Simulation summary

Compound	Symmetry	Case	Functional	Remark	Result	experimental value
Al2Ga3As3P2	Cm	+2.25% shear deformation between [001] and [010]	GFN1-xTB (tight binding)	-	ΔE vs. the undeformed cell 1.493 meV atom⁻¹; shear component of the stress tensor 0.953 GPa	-
SiO2	Pna21	-	N12	-	calculated direct gap Eg,dir 6.231 eV	SiO2 (P42/mnm): optical gap 8.75 eV (single crystal, 290 K, optical absorption threshold)
LaIn2NC2	P-3m1	-	hybrid DFT (HSE06)	-	calculated band gap Eg 0.00 eV	-
HgBe3S4	Cmmm	-	hybrid DFT (HSE06)	doubtful	calculated band gap Eg 0.30 eV	-
GaAlPt4Sc6	C2/m	-	AM05	-	DOS within ~0.4 eV of EF 0.609 states/eV per atom	-
In3Ni3Rh3ScY2	Imm2	+1% biaxial strain in (010), no Poisson relaxation	optB88-vdW	-	DOS within ~0.4 eV of EF 0.677 states/eV per atom	-
Y2Ge2O7	C2/m	+2% biaxial strain in the (001) plane, other dimensions held	DFT (PBEsol)	doubtful: two programs disagree under PBEsol	lowest optical phonon frequency at Γ (imaginary shown as negative) 46.39 cm⁻¹	-
Ag2Te	P63/mmc	-	DFT (PBEsol)	-	volume per atom 21.6 Å3/atom	Ag2Te (P21/c): volume 22.61 Å³/atom (diffraction)
NiTi	P21/m	+1.2% shear strain between [100] and [010]	PBEsol+DMFT	-	largest persistent d-electron local moment in the paramagnet 0.129 μ_B; max. instantaneous d moment 1.630 μ_B; quasiparticle mass enhancement factor m*/mb 1.211	-
Pb6SSeTe4	P3m1	-	HLE17	doubtful	effective mass of electrons 0.20 m_0	-
Tl2Cu6Se3S	Cm	-	DFT (r2SCAN)	-	crystal density 7.594 g/cm³; average nearest-neighbour interatomic distance 2.506 angstrom; a-axis lattice constant 14.64 angstrom; b lattice parameter 3.888 angstrom; lattice constant c 8.678 angstrom; lattice angle β of the conventional cell 110.4 deg	-
Rh2InSn	P4/mmm	-	BEEF-vdW	doubtful	Fermi velocity averaged over the Fermi surface 3.930 10⁵ m/s	-
Al5As4Sb	I-4m2	-	DFT (PBEsol)	-	shear modulus (VRH average) 36.76 GPa; VRH-averaged elastic modulus E 93.38 GPa; C11 124.6 GPa; C12 28.27 GPa; C13 51.09 GPa	-
Sc2CS	I-42d	-	DFT (r2SCAN)	-	ε(0) 30.2	-
MgGeN2	R-3m	-	PBEsol+D3(BJ)	-	calculated band gap Eg 2.34 eV	MgGeN2 (Pna21): band gap 4.28 eV (film, optical transmittance)
SiSn	P63mc	-	DFT (r2SCAN)	-	lowest optical phonon frequency at Γ (imaginary shown as negative) 37.43 cm⁻¹	-
PdNb2Si2	Immm	uniaxial strain ε = +0.75% along [100]	DFT (r2SCAN)	-	volume per atom 15.3 Å3/atom	-
TaGaO4	F-43m	using the GaVO4 cell parameters	DFT (r2SCAN)	-	ε(0) 4.1	-
Ti2CuAl3	R-3m	-	DFT (PBEsol)	-	DOS within ~0.4 eV of EF 0.855 states/eV per atom; spin polarization P close to the Fermi level -3.02 %; maximum zone-centre phonon frequency ω_max of the modelled cell 541.0 cm⁻¹; highest spin moment of any atom 0.155 μ_B	-
Heusler Co2MnGa	Fm-3m	-2% biaxial strain in the (111) plane	DFT (PBEsol)	-	DOS within ~0.2 eV of EF 0.522 states/eV per atom; Fermi velocity averaged over the Fermi surface 1.925 10⁵ m/s; spin polarization P close to the Fermi level 79.83 %; highest spin moment of any atom 2.588 μ_B; ΔE vs. the undeformed cell 14.23 meV atom⁻¹; average in-plane normal stress (+ tensile, − compressive) -10.59 GPa	unstrained Co2MnGa (L21, Fm-3m): ordered moment 3 μB (for Mn)
La2CdSiO6	R-3	-	MACE-MPA-0 (machine-learned potential)	-	C44 29.99 GPa; Poisson's ratio νH in the Hill approximation 0.372; longitudinal sound velocity vl (polycrystalline) 5.332 km s⁻¹; transverse acoustic velocity vT in polycrystalline form 2.408 km s⁻¹; Debye temperature (elastic) 347.0 K	-
Zr2La2O5Te2	I4/mmm	P = 6 GPa	PET-MAD-S 1.6 (machine-learned potential)	without LO-TO splitting	highest Γ-point phonon frequency 833 cm⁻¹	-
Sr3STe2	I4/mmm	-	PET-MAD-S 1.6 (machine-learned potential)	-	heat of formation -2.17 eV per atom	-
Ir2CuZn	P4mm	+1.5% uniaxial strain along [100], other dimensions held	vdW-DF2	-	DOS within ~0.2 eV of EF 0.932 states/eV per atom; Fermi velocity averaged over the Fermi surface 3.012 10⁵ m/s; ΔE vs. the undeformed cell 2.754 meV atom⁻¹; uniaxial tensile stress (negative in compression) 3.700 GPa	-